Calculated properties

When PmH3 (Fm-3m) is calculated with r2SCAN meta-GGA, the ΔH_f is -0.6 eV per atom. When TiNi6Si (Fm-3m) is calculated with r2SCAN meta-GGA, the theoretical density is 8.17 g/cm3, the E_coh per atom is 5.06 eV per atom and the density of states at the Fermi level is 0.25 per eV per atom. When CrSbO3 (R-3) is calculated with r2SCAN meta-GGA, the maximum atomic magnetic moment μ_max is 2.36 Bohr magnetons, the μ_0M_s is 0.00 T and the energetic preference for ferromagnetism over the lowest-lying alternative ordering is -63 meV per magnetic atom. We ran DFT (PBE) on NdPt2B (P6222) and found that its shear modulus μ is 44 GPa and its E-modulus is 120 GPa. When Lu3Os7B2 (R-3m) is calculated with DFT (PBE), the net magnetic moment μ is 0.0 μ_B/atom. When Cs2HfW3O12 (R-3m) is calculated with r2SCAN meta-GGA, the computed VBM–CBM gap is 3.0 eV. Experiment gives CsHf0.5W1.5O6 (alloy, Fd-3m) a band gap of 3.5 eV (diffuse reflectance). When TlVF6 (R-3) is calculated with r2SCAN meta-GGA, the mean atomic volume is 15 Å³/atom. We ran r²SCAN+rVV10 on ordered CoI0.5Br2.5 (P41212) and found that its net magnetic moment μ is 0.0 μ_B/atom. When Pt2CuAl (I4/mmm) is calculated with r2SCAN meta-GGA, the net magnetic moment μ is 0.0 μ_B/atom. When Li3LaP2 (P-3m1) is calculated with r2SCAN meta-GGA, the theoretical density is 3.42 g/cm3, the decomposition energy (negative if stable) is -17 meV per atom and the E_coh per atom is 3.73 eV per atom. We ran r2SCAN meta-GGA on Rb3LuF6 (Fm-3m) and found that its theoretical density is 4.25 g/cm3 and its E_coh per atom is 4.68 eV per atom. We ran r2SCAN meta-GGA on Ba3Rh2O7 (I4/mmm) and found that its ΔH_f is -2.0 eV per atom. When TaPt2Zn (I4/mmm) is calculated with r2SCAN meta-GGA, the theoretical density is 17.25 g/cm3, the decomposition energy (negative if stable) is 92 meV per atom, the E_coh per atom is 5.78 eV per atom and the density of states at the Fermi level is 0.62 per eV per atom. We ran an optimally tuned hybrid with spin-orbit coupling on Cs2TeSe4 (Cmcm) and found that its computed VBM–CBM gap is 2.0 eV. We ran DFT (PBE) on K3FeO4 (I-42m) and found that its mean atomic volume is 19 Å³/atom. In experiments on K3FeO4 (Pnma), the volume is 17.15 Å³/atom (diffraction). We ran r²SCAN+rVV10 with independent particles and G0W0's gap on NaMg2PBr2 (P-3m1) (gap: G0W0, wavelength: 589, thickness: 500) and found that its difference in optical absorption threshold between polarizations is 0.67 eV, its optical absorption coefficient α at 589 nm is 0.00 per μm, its ion-clamped dielectric constant within the independent-particle approximation (IPA) is 3.89 and its V_d is 19.7. We ran r²SCAN+rVV10 on Gd(OH)S (P21/m) and found that its net magnetic moment μ is 0.0 μ_B/atom. We ran r²SCAN+U+rVV10 on LiMnO2 (Pnma) and found that its mean atomic volume is 9 Å³/atom. In experiments on LiMnO2 (Pmmn), the volume is 9.26 Å³/atom (diffraction). We ran r2SCAN meta-GGA on ordered Mg0.5Zn0.5SiP2 (C2) and found that its ΔH_f is -0.5 eV per atom. We ran r2SCAN meta-GGA on NbRhGe (F-43m) and found that its ΔH_f is -0.7 eV per atom. We ran r²SCAN+U on Fe2O3 (Cm) and found that its ΔH_f is -1.6 eV per atom. Experimentally, Fe2O3 (hematite, R-3c) has a formation enthalpy of -824.4 kJ/mol (298 K). We ran a learned potential, which relaxed it where DFT didn't on RbGd3Te3S2 (R3m) and found that its relaxed volume (MLIP only) is 31.27 Å³/atom, its MLIP formation energy of the MLIP-relaxed structure is -1.827 eV per atom and its energy above the hull after geometry optimization with a machine-learning force field alone is 63 meV per atom. When MoTe2 (Pmn21) is calculated with r²SCAN+rVV10, the ΔH_f is -0.3 eV per atom. Experiment gives MoTe2 (P21/m) a formation enthalpy of -84 kJ/mol (powder, 298.15 K, quoted from O'Hare and Hope). When FrIF (P21/c) is calculated with HSE06 hybrid DFT, the computed minimum direct energy gap is 3.06 eV.